In experiments on SiO2 (P6422), the volume is 13.23 Å³/atom (diffraction). We ran MACE-MPA-0 (machine-learned potential) on SiO2 (P6422) and found that its volume is 14.0 Å³ per atom.
Experiment gives CsMn2P2 (I4/mmm) a volume of 23.87 Å³/atom (diffraction). We ran PET-OMat-S (machine-learned potential) on CsMn2P2 (I4/mmm) and found that its volume is 21.7 Å³ per atom.
When Ge1 O4 Sn3 (I4mm, No. 107) is calculated with rVV10, the volume is 17.8 Å³ per atom.
We ran PET-OMAD-S (machine-learned potential) on Ba4 Bi1 Sb3 Zn2 (Cm, No. 8) and found that its volume is 35.1 Å³ per atom.
When Cd1 P1 Se3 (R3̄, No. 148) is calculated with rVV10, the volume is 25.4 Å³ per atom.
Measurements on O4 Si1 Zr1 (I41/amd) find a volume of 10.88 Å³/atom (diffraction). When O4 Si1 Zr1 (I4̄m2, No. 119) is calculated with SevenNet-0 (machine-learned potential), the volume is 11.9 Å³ per atom.
Experimentally, Cd1 Cl2 (R-3m) has a volume of 24.94 Å³/atom (diffraction). We ran r²SCAN+D3(BJ) on Cd1 Cl2 (R3̄m, No. 166) and found that its volume is 24.7 Å³ per atom.
We ran PET-OMat-S (machine-learned potential) on Ca4 Sr1 (I4/m, No. 87) and found that its volume is 44.5 Å³ per atom.
Experimentally, La1 O4 Ta1 (Cmc21) has a volume of 13.63 Å³/atom (diffraction). We ran BLYP on La1 O4 Ta1 (P2/c, No. 13) and found that its volume is 14.6 Å³ per atom.
We ran DFT-PBE on GeSnSi2O8 (P3) and found that its volume is 18.7 Å³ per atom.
When Mo1 P2 (Cmc2₁, No. 36) is calculated with PET-OMAD-S (machine-learned potential), the volume is 14.3 Å³ per atom.
When Mo1 Re1 S4 (C2/m, No. 12) is calculated with PBE+D3(BJ), the volume is 17.0 Å³ per atom.
We ran PET-OMAD-S (machine-learned potential) on Al1 As1 Ga2 Sb2 (P3m1, No. 156) and found that its volume is 26.8 Å³ per atom.
We ran r²SCAN+D3(BJ) on Ge1 Si1 Zr2 (Pmn2₁, No. 31) and found that its volume is 17.9 Å³ per atom.
Experimentally, ZnO (P63mc) has a volume of 11.90 Å³/atom (293 K, diffraction). We ran PBEsol+D3 on zinc-blende ZnO and found that its volume is 11.7 Å³ per atom.
In experiments on Te (P3221), the volume is 33.99 Å³/atom (diffraction). We ran DFT (LDA) on trigonal Te (P3221) and found that its volume is 31.4 Å³ per atom.
We ran DFT-r2SCAN on Cd2 S1 Se1 (Pmn2₁, No. 31) and found that its volume is 27.1 Å³ per atom.
We ran DFT-PBEsol on Al3 Ga1 O6 (Pm, No. 6) and found that its volume is 9.5 Å³ per atom.
When Heusler LiPd2Ga (Fm-3m) is calculated with DFT-PBEsol, the volume is 13.3 Å³ per atom.
We ran PBE+D3(BJ) on W2Mo2S5Se3 (Cm) and found that its volume is 18.3 Å³ per atom.
We ran DFT-r2SCAN on Ba1 Sr1 Te6 Ti2 (P6̄m2, No. 187) and found that its volume is 32.1 Å³ per atom.
When ZrNbCN (R3m) is calculated with DFT-PBEsol, the volume is 11.5 Å³ per atom.
We ran DFT-PBEsol on Ca2Si (Fm-3m) and found that its volume is 29.8 Å³ per atom.
When Ca1 Mg8 Sr3 (P3m1, No. 156) is calculated with DFT-PBEsol, the volume is 29.7 Å³ per atom.
When Cu2 Ti1 W1 (P4mm, No. 99) is calculated with vdW-DF-cx, the volume is 13.8 Å³ per atom.
When FeB-type ZrGe is calculated with DFT (LDA), the volume is 17.9 Å³ per atom.
When Ge1 Mg1 O6 Sn1 Ti1 (R3, No. 146) is calculated with MACE-MPA-0 (machine-learned potential), the volume is 12.1 Å³ per atom.
We ran EAM (force field) on NiAu3 (C2/m) and found that its volume is 15.7 Å³ per atom.
We ran DFT-PBEsol on Ge3 Ir4 Ni1 Pd3 Si5 (Pm, No. 6) and found that its volume is 14.5 Å³ per atom.
When Cu1 Li1 S1 (P4₂/mmc, No. 131) is calculated with PET-OMAD-S (machine-learned potential), the volume is 13.9 Å³ per atom.
When As3 Ga1 In4 Sb2 (Cm, No. 8) is calculated with DFT-r2SCAN, the volume is 29.8 Å³ per atom.
We ran EAM (force field) on Ag1 Co1 (P6₃/mmc, No. 194) and found that its volume is 14.3 Å³ per atom.